{"formula": "tetragonal Rb3Mn2Br7", "sg": "I4/mmm", "xc": "LDA", "remark": "not the ground state", "largest spin moment on one atom [μB]": 4.534}
{"formula": "BaOsFeO6", "sg": "P312", "xc": "r²SCAN", "remark": "doubtful: the run may have ended in a false, metastable or unconverged electronic or spin state", "largest spin moment on one atom [μB]": 1.601}
{"formula": "(100)-oriented orthorhombic BaY2NiO5 surface", "sg": "Immm", "case": "7.5 Å slab", "xc": "r²SCAN", "remark": "not the ground state", "largest spin moment on one atom [μB]": 1.626}
{"formula": "CsZn4P2As", "sg": "P4/mmm", "case": "neutral P vacancy, 32-atom cell", "xc": "r2SCAN+D3(BJ)", "largest spin moment on one atom [μB]": 0.070}
{"formula": "monoclinic Mg2MnO3", "sg": "C2/m", "xc": "LDA", "largest spin moment on one atom [μB]": 4.304}
{"formula": "elpasolite Rb2NaCrF6", "xc": "r2SCAN+rVV10", "largest spin moment on one atom [μB]": 2.543}
{"formula": "brownmillerite Ca2Al2O5", "case": "Sb substituting for Ca (SbCa), 1 in every 8 substituted", "xc": "DD-RSH-CAM", "remark": "doubtful: the result may have an error that comes from the set-up or the analysis", "largest spin moment on one atom [μB]": 0.159}
{"formula": "mullite-type Bi2Fe4O9", "case": "P substituting for O (PO) (site 1 of 4), 1 in every 18 substituted", "xc": "r²SCAN", "remark": "not the ground state", "largest spin moment on one atom [μB]": 4.045}
{"formula": "Ba3HfFe2O9", "sg": "P-3m1", "xc": "SCAN+rVV10", "largest spin moment on one atom [μB]": 3.463}
{"formula": "rhombohedral SrMoF6", "sg": "R-3", "xc": "HSE", "largest spin moment on one atom [μB]": 1.733}
{"formula": "(001)-oriented trirutile-type NiTa2O6 surface", "case": "9.0 Å slab", "xc": "HSE", "largest spin moment on one atom [μB]": 1.750}
{"formula": "CuSiO3", "sg": "Pmma", "xc": "optB86b-vdW+U", "remark": "not the ground state", "largest spin moment on one atom [μB]": 0.763}
{"formula": "(100)-oriented double perovskite Sr2CuOsO6 surface", "case": "8.0 Å slab", "xc": "HISS", "largest spin moment on one atom [μB]": 0.630}
{"formula": "orthorhombic Rb2CdPb", "sg": "Cmcm", "case": "In substituting for Pb (InPb), 1 in every 8 substituted", "xc": "HSE", "remark": "doubtful: the result may have an error that comes from the set-up or the analysis", "largest spin moment on one atom [μB]": 0.157}
{"formula": "trigonal CoNi3Cu2", "sg": "P3m1", "xc": "HSE", "remark": "doubtful: the cells may be in different spin or electronic states, so their differences needn't come from the stated change", "largest spin moment on one atom [μB]": 2.074}
{"formula": "(001)-oriented tetragonal FeCo4Ni4 surface", "sg": "I4/mmm", "case": "3.5 Å slab", "xc": "r2SCAN+rVV10", "largest spin moment on one atom [μB]": 3.292}
{"formula": "La2NiGaO6", "sg": "C2/m", "case": "neutral O vacancy (site 1 of 2), 40-atom cell", "xc": "GGA-PBEsol", "largest spin moment on one atom [μB]": 1.019}
{"formula": "NdSF", "sg": "P4/nmm", "case": "(100) surface, 5.8 Å film", "xc": "HSE12", "largest spin moment on one atom [μB]": 2.973}
{"formula": "rhombohedral SmTlS2", "sg": "R-3m", "xc": "optB86b-vdW+U+SOC", "largest spin moment on one atom [μB]": 4.931, "largest orbital moment on one atom, in size [μB]": 2.471}
{"formula": "hexagonal Mg14CrGa", "sg": "P-6m2", "case": "neutral Ga self-interstitial (Ga_i), supercell of 32 atoms", "xc": "HSE", "remark": "doubtful: the result may have an error that comes from the set-up or the analysis", "largest spin moment on one atom [μB]": 4.294}
{"formula": "monoclinic CaB2N3H13", "sg": "P2_1/c", "case": "C substituting for N (CN) (site 3 of 3), 1 in every 12 substituted", "xc": "rVV10", "remark": "doubtful: two programs disagree under rVV10", "largest spin moment on one atom [μB]": 0.204}
{"formula": "monoclinic Zn2Cr3O8", "sg": "C2/m", "xc": "HISS", "largest spin moment on one atom [μB]": 1.847}
{"formula": "cubic NbZn15Se16", "sg": "I-43m", "xc": "r²SCAN", "remark": "doubtful: the cell isn't fully relaxed", "largest spin moment on one atom [μB]": 1.722}
{"formula": "orthorhombic ordered Ga0.375Al0.625P", "sg": "Amm2", "case": "neutral P vacancy (VP) (site 6 of 6), supercell of 32 atoms", "xc": "r²SCAN", "largest spin moment on one atom [μB]": 0.075}
{"formula": "monoclinic Li4NbFe3O12", "sg": "P2", "xc": "r2SCAN+rVV10", "remark": "not the ground state", "largest spin moment on one atom [μB]": 2.355}
{"formula": "LiCrBr4", "case": "sheet", "xc": "optPBE-vdW", "largest spin moment on one atom [μB]": 2.912}
{"formula": "CuTa2O6", "sg": "Imm2", "xc": "N12", "largest spin moment on one atom [μB]": 0.524}
{"formula": "cubic SiC2N4", "sg": "Pn-3m", "case": "Pt substituting for Si (PtSi), 1 in every 8 substituted", "xc": "r²SCAN", "remark": "doubtful", "largest spin moment on one atom [μB]": 1.500}
{"formula": "monoclinic BaAgCrTe3", "sg": "P2_1/m", "xc": "r2SCANh", "largest spin moment on one atom [μB]": 3.485}
{"formula": "(110)-oriented monoclinic Fe4ZnGa surface", "sg": "C2/m", "case": "3.5 Å slab", "xc": "HSE", "remark": "doubtful: the result may have an error that comes from the set-up or the analysis", "largest spin moment on one atom [μB]": 3.055}
{"formula": "monoclinic Ca3V2O8", "sg": "C2/m", "case": "Te substituting for Ca (Te_Ca) (site 2 of 2), 1 in every 12 substituted", "xc": "DSH", "remark": "doubtful: differences from other cells or methods may come from unequal k-meshes, smearings or other settings", "largest spin moment on one atom [μB]": 0.406}
{"formula": "monoclinic LiCrGe2O6", "sg": "C2/c", "experiment": "LiCrGe2O6 (P21/c): ordered moment 2.33 μB (for Cr)", "xc": "r²SCAN", "largest spin moment on one atom [μB]": 2.516}